Q: What does DFT-LDA give for GaAl2BN4 (space group Cm)?
A: The calculated smallest direct gap is 3.607 eV.

In the lab, GaCo2Fe (Fm-3m) shows a volume of 11.80 Å³/atom (diffraction).
Task: estimate the SevenNet-0 (machine-learned potential) result for GaCo2Fe (space group Cmmm).
Answer: volume 11.8 Å³ per atom

In the lab, unstrained GeO2 (P3121) shows a highest zone-centre phonon of 960 cm⁻¹ (Raman).
Q: What does DFT (PBEsol) give for alpha-quartz germanium dioxide (+1.5% [1-100] uniaxial strain, lateral dimensions fixed) (remark: without LO-TO splitting)?
A: The highest zone-center phonon is 904 cm⁻¹.

Measurements on LaCl3 (P63/m) find a band gap of 7.0 eV.
Q: What does HSE06 hybrid DFT give for hexagonal lanthanum chloride (space group P63/m)?
A: The calculated smallest direct gap is 5.689 eV.